First-principles data

Task: estimate the DFT-PBE result for a nanosheet of ordered Sb2Se1.5Te1.5 (-3% biaxial strain in its plane).
Answer: calculated band gap 0.31 eV

Q: What does PBE0 give for cubic Cu4NBr in P-43m?
A: The calculated band gap is 2.71 eV.

Task: estimate the HSE06@PBE result for Mo2SSe3 in P3m1.
Answer: calculated band gap 1.11 eV

Q: What does HSE06@PBE give for Al5InSb6 in P31m (-1% biaxial strain in the (0001) plane)?
A: The calculated band gap is 1.45 eV.

Q: What does DFT-PBEsol give for orthorhombic TaWRu2 in Pmmm?
A: The calculated band gap is 0.00 eV.

Q: What does DFT-PBE give for BaSr2P2O8 in R-3m (+3% biaxial strain in the (0001) plane)?
A: The calculated band gap is 4.99 eV.

As measured, unstrained InN (P63mc) has a band gap of 0.7 eV (photoluminescence).
Task: estimate the DFT-PBE result for rocksalt InN (on the lattice of HfN).
Answer: calculated band gap 0.58 eV

Task: estimate the BLYP result for tetragonal TlPbI2Br in P4/mmm (at 1.5 GPa).
Answer: calculated band gap 1.43 eV

Task: estimate the DFT (r2SCAN) result for tetragonal HCl in I4mm (at 3 GPa).
Answer: calculated band gap 5.07 eV

Task: estimate the HSE06@PBE result for Ga5AlN6 in R3 (-1% uniaxial strain along [0001]).
Answer: calculated band gap 3.59 eV

Task: estimate the DFT (r2SCAN) result for a nanosheet of ZrPtS2Se2 (+4.5% uniaxial strain along a shortest lattice vector).
Answer: calculated band gap 0.82 eV

Task: estimate the DFT (LDA) result for monoclinic AlGa2P3 in Cc.
Answer: calculated band gap 1.42 eV

Q: What does DFT (r2SCAN) give for rhombohedral Nb2CSi in R-3m (at 15 GPa)?
A: The calculated band gap is 0.00 eV.

Q: What does GFN1-xTB (tight binding) give for trigonal WNbS2Se2 in P3m1 (+3% biaxial strain in the (0001) plane, other dimensions held)?
A: The calculated band gap is 0.00 eV.

Q: What does hybrid DFT (HSE06) give for CsPbI3 in Pm-3m (on the lattice of CsPbBr3)?
A: The calculated band gap is 1.13 eV.

Q: What does DFT-PBEsol give for monoclinic CrTiCN in Cm (-1.2% biaxial strain in the (001) plane)?
A: The calculated band gap is 0.00 eV.